First-principles data

With HSEsol, we obtain for BaCO₃ (space group R3m) (+1% biaxial strain in the (0001) plane) a mean atomic volume of 14.6 Å³ per atom. Experiment gives unstrained BaCO3 (Pnma) a volume of 15.23 Å³/atom (diffraction).
With r²SCAN, we obtain for CrCo₄ (space group I4/m) (remark: doubtful) a DOS within ~0.4 eV of E_F of 1.015 states/eV per atom, a spin polarization near E_F of -59.28 % and a largest on-site spin moment of 2.566 μ_B.